With HSE06 hybrid DFT, we obtain for Fe substituting for Mo in WMoS4 (P-6m2) (1 in 4) (remark: doubtful) a total spin moment per cell of 2 Bohr magnetons.

Calculations on tetragonal Al2GaP3 (100) (I-4m2, No. 119) (5.8 Å film) with DFT-LDA yield an electron affinity of 5.3 eV.

Calculations on the (11-20) surface of PbSnSeTe (R3m) (4.5 Å film) with PBE0@PBE yield a calculated energy gap of 2.4 eV.

With DFT (PBEsol), we obtain for tetragonal CuCa2O2Cl2 (100) (I4/mmm, No. 139) (9.6 Å film) a work function φ of 4.5 eV.

With PBE+D3(BJ), we obtain for the (001) surface of CuP2 (P21/c) (7.0 Å film) a VBM depth below vacuum of 5.3 eV.

Calculations on the (11-20) surface of GaBN2 (P3m1) (4.3 Å film) with r2SCAN meta-GGA yield a VBM depth below vacuum of 5.4 eV.

Calculations on rhombohedral BiAs (11-20) (R3m, No. 160) (12.6 Å film) with DFT (PBEsol) (remark: doubtful: this method may have relaxed the cell to another structure than the given one) yield a surface energy σ of 0.5 J/m².

Calculations on a neutral Al monovacancy (site 3 of 5) in trigonal Al5BN4P2 (P3m1, No. 156) (36-atom cell) with DFT-LDA yield an electronic DOS in a window of about ±0.4 eV centered on the Fermi energy of 0.103 states/eV per atom.

With DFT (PBEsol), we obtain for a neutral Ti vacancy (site 1 of 2) in SrTiO3 (P63/mmc) (30-atom cell, from the pure elements) a defect formation energy of 14.3 eV.

With optB88-vdW, we obtain for N substituting for Se (site 1 of 3) in Hf2Se3Te (P-3m1) (16.7% N) an electronic DOS in a window of about ±0.4 eV centered on the Fermi energy of 0.383 states/eV per atom.

With PBE+D3(BJ), we obtain for trigonal ordered Hf0.25Zr0.75PI (P3m1, No. 156) a bulk modulus of 33 GPa.

With DFT (PBE), we obtain for trigonal Sn2SiGe3 (11-20) (P3m1, No. 156) (8.5 Å film, hydrogen-capped) a γ (relative to bulk and molecular H2) of 0.281 J/m².

With DFT (PBEsol), we obtain for rhombohedral GeSb2Se2Te2 (R-3m, No. 166) an average volume per atom of 26 Å3/atom.

With DFT (PBEsol), we obtain for orthorhombic ordered Zr0.5Ti0.5Ge (010) (Amm2, No. 38) (5.8 Å film) a work function φ of 4.0 eV.

With r2SCAN meta-GGA, we obtain for a 2D sheet of SnZrSe2S2 (remark: doubtful: it includes the strain energy of another functional's geometry) a mixing energy relative to isostructural ZrSnSe4 and ZrSnS4 sheets of 25.37 meV per atom.

With DFT (PBE), we obtain for rhombohedral Ni3PtSi4 (R3, No. 146) an electronic DOS in a window of about ±0.4 eV centered on the Fermi energy of 0.411 states/eV per atom.

Calculations on tetragonal NiCoHfSi2 (I-4m2, No. 119) with r2SCAN meta-GGA yield an average volume per atom of 13 Å3/atom.

Calculations on FeB-type TiSi (100) (Pnma, No. 62) (6.5 Å film) with DFT (PBE) yield a work function φ of 3.0 eV.

With PET-OMat-S (machine-learned potential), we obtain for rhombohedral ordered In0.8Al0.2P0.6As0.4 (R3m, No. 160) a bulk modulus of 57 GPa.

With PBE0, we obtain for zircon-type YPO4 (110) (7.3 Å film) a calculated minimum direct band gap of 7.030 eV. As measured, bulk YPO4 (I41/amd) has an optical gap of 8.55 eV (powder, 7 K, exciton peak in VUV luminescence excitation spectrum).

With vdW-DF-cx, we obtain for an As substitutional on Si (next to 4 Si) in tetragonal Ge2Si5C (I-4, No. 82) (1 in 20) (remark: doubtful: it includes the strain energy of another functional's geometry) a substitution energy E_sub of 0.2 eV.

Calculations on bcc Ta with DFT-LDA yield an average volume per atom of 17 Å3/atom. In experiments on Ta (Im-3m), the volume is 18.06 Å³/atom (diffraction).

Calculations on the (10-10) surface of AlInO3 (P63/mmc) (8.5 Å film) with optB88-vdW yield a VBM depth below vacuum of 6.1 eV.

Calculations on Sn2HfGeN4 (Cm) with mBJ yield a calculated energy gap of 1.5 eV.

Calculations on orthorhombic Cd2MgTe3 (010) (Imm2, No. 44) (13.7 Å film) with HSE06@PBE yield a VBM depth below vacuum of 6.0 eV.

With DFT (PBE), we obtain for the (100) surface of Ca3GaAl2Sb (Imm2) (4.3 Å film) an electronic DOS in a window of about ±0.2 eV centered on the Fermi energy of 0.714 states/eV per atom.

Calculations on a neutral Zr monovacancy in hexagonal TaZr2C (P63/mmc, No. 194) (32-atom cell) with r2SCAN meta-GGA yield an electronic DOS in a window of about ±0.4 eV centered on the Fermi energy of 0.681 states/eV per atom.

Calculations on monoclinic ordered Al0.5In0.5P0.5As0.5 (Cm, No. 8) with GFN1-xTB (tight binding) yield a mixing energy relative to Al2PAs and In2PAs in the Cm structure of -253.8 meV per atom.

With PBEsol+D3, we obtain for monoclinic ordered GaP0.2As0.8 (Cm, No. 8) a calculated widest DOS gap near the Fermi level EF of 0.777 eV and a calculated HOMO-LUMO gap of 0.777 eV. In the lab, GaP0.2As0.8 (alloy, F-43m) shows a band gap of 1.65 eV (300 K, direct, electroreflectance).

With PBE+D3(BJ), we obtain for a neutral Al vacancy (4-fold site) in GaAl2B3N6 (Cm) (36-atom cell, from the pure elements) a defect formation energy of 5.6 eV.

With revPBE, we obtain for fluorite-type CoSi2 an electronic DOS in a window of about ±0.4 eV centered on the Fermi energy of 0.345 states/eV per atom.

Calculations on Mn2CoIrSi2 (Pmc21) with r2SCAN+rVV10 (remark: doubtful: it includes the strain energy of another functional's geometry) yield a formation energy from the elements of -0.5 eV per atom.